rocksalt thallous chloride, neutral missing Tl atom, simulation box of 32 atoms / r2SCAN meta-GGA / calculated largest spacing between adjacent energy levels near the Fermi level 2.716 eV / calculated E_LUMO − E_HOMO 0.000 eV [measured: undoped TlCl (Pm-3m): band gap 3.2 eV (single crystal, luminescence excitation spectra)]
GaAl2Sb3 (Imm2), (010) slab, film thickness 6.6 Å / HSE06@PBE / ionization energy 5.03 eV
wurtzite InP (P63mc) / PBE+D3 / formation enthalpy -0.25 eV/atom [measured: InP (F-43m): formation enthalpy -75 kJ/mol (298 K, thermochemical tables)]
tantalum mononitride (P6_3/mmc), substitutional P impurity at the N site, substitution level 1/18 / LAK / DOS within ~0.4 eV of E_F 0.139 states/eV per atom
ordered PtS0.5Se0.5Te (P3m1), two-dimensional structure, 1-layer slab / PET-MAD-S 1.6 (machine-learned potential) (remark: doubtful: it includes the strain energy of another functional's geometry) / formation enthalpy -0.36 eV/atom
KScSn2O6 (Pmm2) / DFT (PBE) / formation enthalpy -1.98 eV/atom
ordered W0.5Mo0.5Ge0.5Si1.5 (Amm2), neutral Mo-on-Ge antisite defect, 36 atoms per supercell, pure elements as reference / DFT (PBEsol) / formation enthalpy 2.99 eV
ullmannite (nickel antimonide sulfide), (001) slab, film thickness 5.9 Å / DFT (PBEsol) / vacuum work function 4.61 eV
silicon(IV) sulfide (P4_2/nmc), two-dimensional structure, 1-layer slab / rSCAN / electron affinity (EA) 3.85 eV
fluorite calcium difluoride, substitutional Cl impurity at the F site, substitution level 1/32 / PBE+D3 (remark: doubtful: it includes the strain energy of another functional's geometry) / substitutional energy 3.24 eV
AuAg3In (R3m), substitutional Hg impurity at the Au site, 25% Hg doping, +1.5% biaxial strain in the (0001) plane / DFT (PBEsol) / cell parameter a 3.024 Å / length of lattice vector c 34.69 Å / average nearest-neighbor distance at the 12-coordinate dopant site 2.959 Å / volumetric strain based on volume per atom 0.873 %
BaHgO2 (R-3m) / MACE-MPA-0+D3(BJ) (machine-learned potential) / formation enthalpy -1.77 eV/atom
hexagonal diamond elemental silicon, (11-20) slab, 7.6 Å layer with hydrogen surface passivation / PW91 / ionization energy 5.04 eV
RhCo2Pt3 (P4/mmm), (101) slab, film thickness 7.9 Å / DFT (PBE) / DOS within ~0.2 eV of E_F 1.463 states/eV per atom / near-E_F spin polarization -36.17 % / largest local magnetic moment (spin contribution) 2.061 Bohr magnetons
Al2NP (R-3m), neutral Al-on-P antisite, 28-atom cell / DFT (PBE) / DOS within ~0.4 eV of E_F 0.145 states/eV per atom
ordered Si0.875Ge0.125 (Cm), substitutional In impurity at the Ge site, substitution level 1/4 / DFT (PBEsol) (remark: doubtful: it includes the strain energy of another functional's geometry) / substitutional energy 1.21 eV
Mg2TiGeO6 (R3) / vdW-DF-C09 / calculated largest spacing between adjacent energy levels near the Fermi level 3.135 eV / calculated E_LUMO − E_HOMO 3.135 eV
SnSi2Ge3 (I-4m2), (100) slab, 8.1 Å layer with hydrogen surface passivation / DFT (PBE) / ionization energy 4.32 eV
Mo2Se3Te (P3m1), neutral Se-on-Mo antisite (next to 6 Se), 24-atom cell, from the pure elements / PBE+D3(BJ) / formation enthalpy 4.70 eV
Zr10Al6O (P-31m) / DFT (PBE) / cell parameter a 8.308 Å / length of lattice vector c 5.513 Å
SnGe5 (P3m1), substitutional In impurity at the Sn site, substitution level 1/4 / DFT (PBE) / DOS within ~0.4 eV of E_F 0.123 states/eV per atom
TiSi5C6 (P3m1), substitutional N impurity at the C site (site 6 of 6), 16.7% N doping / DFT (PBEsol) / cell parameter a 3.095 Å / length of lattice vector c 15.34 Å / average nearest-neighbor distance at the 4-coordinate dopant site 1.924 Å / volumetric strain based on volume per atom -1.373 %
YTiGe (P4/nmm) / DFT (PBEsol) / DOS within ~0.2 eV of E_F 1.062 states/eV per atom
indium(III) nitride (F-43m), (110) slab, film thickness 10.6 Å / DFT (PBEsol) / ionization energy 5.25 eV